First-principles data

DFT-PBEsol predicts that Ba2SnGeO6 (P4/mmm, tetragonal) has a D(E) averaged from about 0.2 eV below to about 0.2 eV above EF of 0.150 states/eV per atom. DFT (LDA) predicts that Cu2In2Te3S (C2, monoclinic) (+0.8% axial strain in the [001] direction) (remark: doubtful: the gap is so narrow that the bands may be crossed or inverted) has a calculated min. direct gap of 0.091 eV. SOGGA gives tetragonal copper cadmium germanium selenide ((100) in-plane biaxial strain of -4.5%, no out-of-plane cell relaxation) an E_strain of 46.21 meV per atom and a ⟨σ∥⟩ (tension positive) of -7.940 GPa. DFT-PBEsol gives HoPo (I4/mmm) a net magnetic moment μ of 0.00 μB/atom. DFT-PBEsol gives Nb5MoCo4 (P4/mmm, tetragonal) a D(E) averaged from about 0.2 eV below to about 0.2 eV above EF of 1.119 states/eV per atom. DFT (r2SCAN) predicts that Zr4FeNiSb2 (Pm) has a mass density of 7.542 g/cm3, a mean nearest-neighbour distance of 2.613 Å, an a-axis length of 5.659 Å, a lattice parameter b of 3.791 Å, a unit-cell edge length c of 7.814 Å and a conventional unit-cell parameter β of 108.3 degrees. PET-OMat-S (machine-learned potential) gives NbV2Pb6 (C222) an atomic volume of 24.4 Å³/atom. DFT (r2SCAN) gives BaZnSb2 (P4/nmm) (+0.8% biaxial strain in the (001) plane) an a-axis length of 4.506 Å, a unit-cell edge length c of 12.10 Å, a mass density of 6.035 g/cm3, a mean nearest-neighbour distance of 3.070 Å, a shortest bond length from Ba to its first coordination sphere of 3.574 Å and a maximum distance from Ba to its first-shell neighbors of 3.924 Å. Measurements on unstrained BaZnSb2 (SrZnBi2 type, I4/mmm) find a density of 6.12 g/cm³ (single crystal, X-ray density, X-ray diffraction). SevenNet-0 (machine-learned potential) gives Cu2Bi2O7 (C2/m) (remark: doubtful: it relaxed to a cell whose proportions differ from the given one's by over 8%; without LO-TO splitting) a maximum zone-center phonon frequency (no LO-TO splitting) of 630 cm⁻¹. WC predicts that LaAuInGa2 (Imm2, orthorhombic) has a D(E) averaged from about 0.2 eV below to about 0.2 eV above EF of 0.302 states/eV per atom. GAM predicts that Hf2ZrSiSe8 (P-42m, tetragonal) (remark: doubtful) has a direction-averaged hole mass mh (harmonic mean) of 0.717 mₑ. DFT (r2SCAN) gives Ag2CdZn3Ga2S8 (P1, triclinic) (+1.5% axial strain in the [010] direction) an a-axis length of 6.401 Å, a lattice parameter b of 6.781 Å, a unit-cell edge length c of 7.862 Å, a mass density of 4.478 g/cm3, a mean nearest-neighbour distance of 2.339 Å and a shortest bond length from Cd to its first coordination sphere of 2.519 Å. DFT (r2SCAN) predicts that BaPtO3 (barium platinate) (Cmcm, orthorhombic) has an enthalpy of formation of -1.64 eV atom⁻¹. SevenNet-l3i5 (machine-learned potential) gives cubic perovskite KUO3 (remark: without LO-TO splitting) a maximum zone-center phonon frequency (no LO-TO splitting) of 390 cm⁻¹. DFT (r2SCAN) predicts that CuSbS2 (copper antimony disulfide) (Pnma, orthorhombic) (external pressure of 3 GPa) has a median optical transition energy of 3.359 eV. DFT-PBEsol gives PbMgS2 (P3m1, trigonal) (external pressure of 2 GPa) an atomic volume of 26.5 Å³/atom. PET-OMAD-S+D3(BJ) (machine-learned potential) gives Sc2Bi2Sb2Se9 (Cm, monoclinic) an atomic volume of 24.6 Å³/atom. DFT (LDA) predicts that tetragonal Fe2B (I4/mcm) has a D(E) averaged from about 0.2 eV below to about 0.2 eV above EF of 1.054 states/eV per atom, a spin polarisation in the vicinity of the Fermi level of 18.30 % and a maximum site-projected spin moment of 1.102 μB. As measured, Fe2B (I4/mcm) has an ordered moment of 1.9 μB (tetragonal CuAl2-type, for Fe). hybrid DFT (HSE06) gives MgZr2Pt4Zn (R-3m, rhombohedral) (R-3m chemical order, 50% hetero-pairs) (remark: doubtful: it includes the strain energy of another functional's geometry) an enthalpy of formation of -1.00 eV atom⁻¹. DFT (r2SCAN) predicts that CeMn3B2 (P6/mmm) (remark: doubtful) has an atomic volume of 12.4 Å³/atom. MACE-MPA-0 (machine-learned potential) predicts that VGaO3 (P63/mmc) has a C44 of 88.78 GPa, an isotropic Poisson ratio (VRH) of 0.325, a polycrystalline longitudinal sound velocity of 7.213 km/s, an aggregate shear-wave velocity VS of 3.673 km/s and a Debye temperature from elastic constants of 555.6 K. DFT-PBEsol predicts that MgRhCo2C (P4/mmm, tetragonal) has a D(E) averaged from about 0.2 eV below to about 0.2 eV above EF of 0.669 states/eV per atom, a spin polarisation in the vicinity of the Fermi level of -56.27 %, a shear modulus (VRH average) of 117.2 GPa, an E_VRH of 298.2 GPa, a C11 of 407.2 GPa and a C12 of 124.4 GPa. hybrid DFT (HSE06) gives Y3NbO7 (Cmcm, orthorhombic) ((001) in-plane biaxial strain of +2.4%, no out-of-plane cell relaxation) a calculated min. direct gap of 4.608 eV, a direction-averaged hole mass mh (harmonic mean) of 1.764 mₑ, an E_strain of 14.90 meV per atom and a ⟨σ∥⟩ (tension positive) of 7.191 GPa. PET-MAD-S 1.6 (machine-learned potential) predicts that Cd2HgZnTe4 (Cm, monoclinic) (remark: without LO-TO splitting) has a maximum zone-center phonon frequency (no LO-TO splitting) of 172 cm⁻¹. DFT-PBEsol predicts that Pd2F5 (C2/c, monoclinic) has an enthalpy of formation of -1.17 eV atom⁻¹. SevenNet-l3i5 (machine-learned potential) predicts that CaCuAs (P63/mmc, hexagonal) has an enthalpy of formation of -0.82 eV atom⁻¹. DFT-PBEsol gives TiRhCoIn (I-4m2) a D(E) averaged from about 0.4 eV below to about 0.4 eV above EF of 0.630 states/eV per atom and a maximum site-projected spin moment of 1.034 μB. DFT-PBEsol gives Eu2CN2O2 (P-3m1, trigonal) a net magnetic moment μ of 1.71 μB/atom. DFT (r2SCAN) gives Ti6NbAl5 (P2/m, monoclinic) (external pressure of 4 GPa) an a-axis length of 4.697 Å, a lattice parameter b of 5.884 Å, a unit-cell edge length c of 6.925 Å, a mass density of 4.501 g/cm3, a mean nearest-neighbour distance of 2.750 Å and a shortest bond length from Nb to its first coordination sphere of 2.763 Å. DFT-PBEsol predicts that SrCuO2 (Cmcm) (at 10 GPa) has a calculated VBM–CBM gap of 0.00 eV. Experimentally, SrCuO2 (Cmcm) at ambient pressure has a band gap of 1.42 eV (single crystal, 300 K, polarized absorption). DFT-PBEsol gives CdVF6 (Fm-3m, cubic) ((001)-layered antiferromagnetic order) a mass density of 3.468 g/cm3 and a mean nearest-neighbour distance of 1.886 Å. DFT-PBEsol gives rock-salt gallium telluride a bulk modulus of 56 GPa. As measured, GaTe (C2/m) has a bulk modulus of 36.1 GPa (high-pressure diffraction).